We ran BLYP+U on Sr2RuZnO6 [C2/m] and found that its DOS near EF (about ±0.2 eV) is 0.430 states/eV per atom, its spin polarization P close to the Fermi level is 93.76 % and its maximum site-projected spin moment is 1.250 μB.
When Ta3Zr3CN2 [P3m1] is calculated with DFT (r2SCAN), the DOS near EF (about ±0.2 eV) is 0.500 states/eV per atom.
We ran WC on Heusler Co2MnGa (uniaxially strained by +3% along [111]) and found that its DOS near EF (about ±0.2 eV) is 0.605 states/eV per atom, its average vF is 1.885 10⁵ m/s, its spin polarization P close to the Fermi level is 69.90 % and its maximum site-projected spin moment is 2.670 μB. Experiment gives unstrained Co2MnGa (L21, Fm-3m) an ordered moment of 3 μB (for Mn).
When Zr2PdNiCu2In2 [P-4m2, no. 115] is calculated with AM05, the DOS near EF (about ±0.2 eV) is 0.413 states/eV per atom.
We ran DFT-LDA on Sc2As [P4/nmm, no. 129] and found that its DOS near EF (about ±0.2 eV) is 0.742 states/eV per atom, its isotropic shear modulus μ (Hill approximation) is 65.55 GPa, its Young's modulus (Voigt–Reuss–Hill average) is 161.2 GPa, its stiffness matrix element C11 is 167.8 GPa, its stiffness matrix element C12 is 60.41 GPa and its stiffness matrix element C13 is 52.74 GPa.
When Fe3Ge [Pm-3m] (+0.8% biaxial strain in the (001) plane) is calculated with LAK, the DOS near EF (about ±0.2 eV) is 0.342 states/eV per atom, the average vF is 6.151 10⁵ m/s, the spin polarization P close to the Fermi level is -2.07 % and the maximum site-projected spin moment is 2.814 μB. In the lab, unstrained Fe3Ge (Pm-3m) shows an ordered moment of 2.2 μB (for Fe, magnetization and Mossbauer spectroscopy).
When LaPt2CuSi2 [P-3m1, no. 164] is calculated with OFR2, the DOS near EF (about ±0.2 eV) is 0.517 states/eV per atom.
When ZrTiZn2Si4 [P4mm, no. 99] is calculated with r²SCAN+SOC, the DOS near EF (about ±0.2 eV) is 0.302 states/eV per atom.